First-principles data

AgTaO3 (#127) by DFT (PBEsol) → atomic volume 12.0 A^3/atom; vs experiment: AgTaO3 (R3c): volume 12.10 Å³/atom (diffraction)
Ta5Mo4Pt (#123) by DFT (PBEsol) → elastic constant C33 416.7 GPa, elastic constant C44 74.62 GPa, Poisson's ratio νH in the Hill approximation 0.343, polycrystalline P-wave velocity 4.919 km s⁻¹, transverse elastic wave velocity in the polycrystal 2.403 km s⁻¹, θD from elastic constants 316.4 K
(10-11) LaAg8Te6 surface (#148), thickness t = 12.6 Å by HSE06 hybrid DFT (remark: doubtful: it includes the strain energy of another functional's geometry) → E_surf 0.26 J/m2
(110) Rh3Ni surface (#47), thickness t = 6.5 Å by DFT (PBEsol) → net magnetization 0.20 μB per atom
(010) CsAsH2 surface (#8), thickness t = 14.8 Å by r2SCAN meta-GGA → calculated bandgap 2.15 eV
Y6RuRh5 (#65) by PET-OMat-S (machine-learned potential) → minimum optical phonon frequency ω_min at the Γ point (imaginary modes negative) 81.84 cm^-1
(010) Ag5Sn surface (#12), thickness t = 8.8 Å by HISS → density of states N(E) averaged over approximately EF ± 0.2 eV 0.188 states/eV per atom
(11-20) Ti2TaNbC3 surface (#160), thickness t = 6.2 Å by BLYP (remark: doubtful: it includes the strain energy of another functional's geometry) → E_surf 2.72 J/m2
Zr5Al3N (#193), S-for-N substitution (S_N), 1 out of 4 by r2SCAN meta-GGA → ΔE_sub 0.33 eV
CaSn2S5 (#59), 2D slab, 3L by r²SCAN+D3(BJ) → harmonic average of the effective mass of holes over crystal directions 0.725 m_0
RbSnBi (#186), Ga-for-Sn substitution (Ga_Sn), 1 out of 8 by AM05 (remark: doubtful) → net spin magnetic moment per cell 0.096 μ_B, largest local magnetic moment (spin contribution) 0.043 μ_B
TiCoPtAl (#119), Ta-for-Ti substitution (Ta_Ti), 1 out of 8 by OFR2 (remark: doubtful: the average over energy may be far from the value at the Fermi level itself, and can even change the other way) → density of states N(E) averaged over approximately EF ± 0.4 eV 0.709 states/eV per atom
(110) Ca2MgWN4 surface (#31), thickness t = 9.5 Å by DFT (PBEsol) → ionisation energy 3.66 eV
ScZr3Pd12 (#123), Co-for-Pd substitution (Co_Pd) (site 4 of 5), 1 out of 24 by r2SCAN meta-GGA → lattice parameter along the a axis 3.983 Å, cell parameter along the c axis 15.94 Å, mean distance between the dopant and its 12 nearest neighbours 2.795 Å, relative change in volume per atom -0.501 %
(100) MgY2Ga2 surface (#127), thickness t = 7.3 Å by vdW-DF3-opt2 (remark: doubtful: it includes the strain energy of another functional's geometry) → E_surf 1.48 J/m2
Ti3WIr2, thin film exposing the (110) face, t_film ≈ 9 Å, surface ∥ parent {110}_cubic, outermost Ir → Rh by HSE06 hybrid DFT → calculated bandgap 0.00 eV
UPS (#129), neutral P vacancy (V_P), supercell size: 24 atoms by r2SCAN meta-GGA → density of states N(E) averaged over approximately EF ± 0.4 eV 0.891 states/eV per atom, spin polarization P close to the Fermi level 70.79 %, largest local magnetic moment (spin contribution) 2.285 μ_B
GeSiS3 (#14) by rVV10 → minimum optical phonon frequency ω_min at the Γ point (imaginary modes negative) 52.93 cm^-1
RhPd6Ni (#123), Co-for-Rh substitution (Co_Rh), 1 out of 4 by r2SCAN meta-GGA → density of states N(E) averaged over approximately EF ± 0.4 eV 1.081 states/eV per atom, spin polarization P close to the Fermi level -49.58 %, net spin magnetic moment per cell 18.92 μ_B, largest local magnetic moment (spin contribution) 2.381 μ_B
Cu2ZrF8 (#97) by DFT (PBEsol) → minimum optical phonon frequency ω_min at the Γ point (imaginary modes negative) 44.67 cm^-1
Zr4PtCu (P4/mmm), neutral Zr vacancy (14-fold site), 24-atom cell by r2SCAN meta-GGA → avg. 1NN radial relaxation around the defect (+ outward, − inward) 0.013 Å, largest displacement of a host atom 0.261 Å
ordered CdS0.4Te0.6 (#44) by Stillinger-Weber (force field) (remark: without LO-TO splitting) → highest optical phonon frequency at Γ 353 cm^-1
SrPdF6 (#148), neutral F vacancy (V_F), 32-atom supercell, referenced to the pure elements by DFT (PBEsol) → defect formation enthalpy ΔHf 2.74 eV
TiW (#59), neutral Ti on the W site (Ti_W) (next to 12 Ti and 2 W), supercell size: 32 atoms by OFR2 → density of states N(E) averaged over approximately EF ± 0.4 eV 1.222 states/eV per atom
(11-20) Sc2AsSe surface (#166), thickness t = 7.6 Å by DFT (PBEsol) → electron work function 3.66 eV
GaSe2 (#2), 2D slab, 2L by r²SCAN+D3(BJ) → electron affinity (EA) 3.97 eV
TaPt3Ni (C2/c) by r²SCAN+rVV10 → formation energy per atom -0.55 eV atom⁻¹
MoRu5 (#187), W-for-Mo substitution (W_Mo), 25% W substitution by DFT (PBEsol) → density of states N(E) averaged over approximately EF ± 0.4 eV 0.891 states/eV per atom
TiCoNi2Si2 (P21/m), neutral Ni vacancy (4-fold site), 24-atom cell, from the pure elements by DFT (PBEsol) → defect formation enthalpy ΔHf 1.80 eV
(10-11) hexagonal Ta2N surface (#162), thickness t = 13.4 Å by r²SCAN+SOC → density of states N(E) averaged over approximately EF ± 0.2 eV 0.470 states/eV per atom
IrRh2Pt (#123), Mn-for-Rh substitution (Mn_Rh), 1 out of 16 by DFT (PBEsol) → density of states N(E) averaged over approximately EF ± 0.4 eV 1.171 states/eV per atom, spin polarization P close to the Fermi level 1.71 %, largest local magnetic moment (spin contribution) 2.911 μ_B
Y4Au3Zn (#123) by DFT-LDA → density of states N(E) averaged over approximately EF ± 0.2 eV 0.661 states/eV per atom